Simulation summary

- Sr2Nb3O8 in C2/m: PBEsol+DMFT calculated energy gap 0.00 eV
- Sn2TiSe5S in Cm: LDA calculated energy gap 0.00 eV
- B3 magnesium selenide, sheared by +2.25% between the [001] and [110] axes: HSE06 calculated energy gap 3.53 eV [measured: unstrained MgSe (zincblende, F-43m): band gap 4.0 eV]
- C3H5N5 in P2_1/c, no. 14, under 4 GPa pressure: DD-RSH-CAM calculated energy gap 6.41 eV
- Pt5SSe8Te in P3m1, no. 156: vdW-DF2 calculated energy gap 0.00 eV
- W5Mo in P4/mmm: rMS-RPBEl calculated energy gap 0.00 eV
- Pb2CdSn2S5 in R3m, no. 160: WC calculated energy gap 0.25 eV
- zinc-blende BeS in F-43m, +1.5% biaxial strain in the (111) plane, other dimensions held: DD-RSH-CAM calculated energy gap 4.59 eV [measured: unstrained BeS (F-43m): band gap 5.5 eV]
- Hf2ZrSe4Te2 in Cm, no. 8, under 2 GPa pressure: HSE06+D3(BJ) (remark: doubtful) calculated energy gap 0.22 eV
- Hf2Ta3Si4 in P21/c: HSE12+SOC calculated energy gap 0.00 eV
- CsPbCO3F in P-6m2, no. 187: evGW0@r²SCAN calculated energy gap 5.46 eV [measured: band gap 4.1 eV (experimental value quoted from Tran et al. 2014)]
- La2Au6Tl in P-3m1, no. 164: HSE06 calculated energy gap 0.00 eV
- CoAl5 in P-3m1, no. 164: MS-PBEl calculated energy gap 0.00 eV
- C20H20S2 in P-1, no. 2: r²SCAN+D4 calculated energy gap 2.96 eV
- ScNiO3 in Pnma, no. 62, AFM stacking of FM (010) layers: HSE06 calculated energy gap 1.68 eV
- URhAl in P-62m, no. 189, [0001] axis strained uniaxially by +2.25%: HISS calculated energy gap 0.00 eV [measured: unstrained URhAl (P-62m): band gap 0 eV (a metal, no gap)]
- calcium scandate (CaSc2O4) in Pnma, no. 62: TASK calculated energy gap 4.80 eV
- Mg4La4BiAs3O2 in Amm2, no. 38: r²SCAN+D3(BJ)-ATM calculated energy gap 0.00 eV
- Al7P6Sb in Cm, no. 8: DSH calculated energy gap 1.36 eV
- Sc3Ti3P2As3Sb in Cm, no. 8: HSE12s calculated energy gap 0.00 eV
- K5AgO2Se in P4/mmm, no. 123: HISS calculated energy gap 3.34 eV
- ScRuZn5 in P4/mmm, no. 123: PBEsol+SOC calculated energy gap 0.00 eV
- In6N5As in P31m, no. 157, [11-20] axis strained uniaxially by -2.4%: HSE06 calculated energy gap 0.27 eV
- Ru4Si3Ge3 in C222, no. 21: PBEsol calculated energy gap 0.27 eV
- C28H32HgO9 in C2, no. 5: HSE06+D3 calculated energy gap 3.17 eV
- Co5Al in P-62m, no. 189, +2% biaxial strain parallel to (0001), zero out-of-plane strain: PBEsol calculated energy gap 0.00 eV
- cubic perovskite lead metastannate in Pm-3m, no. 221: r²SCAN+rVV10 calculated energy gap 2.10 eV [measured: PbSnO3 (Fd-3m): band gap 2.8 eV (powder, UV-vis diffuse reflectance)]
- Cd5Zn2Se7 in R3m, no. 160: LAK calculated energy gap 1.43 eV
- La2Ni2SnSiN2 in P4mm, no. 99: PBEsol calculated energy gap 0.00 eV
- RbKH2I4 in I422, I422 order with 100% unlike pairs: HSE06 calculated energy gap 4.68 eV
- Pb3Cd3S2Te4 in P4mm, no. 99: HSEsol calculated energy gap 0.00 eV
- GeSi3C3Sn in P3m1, no. 156, [0001] axis strained uniaxially by -3%: M06-SX calculated energy gap 0.00 eV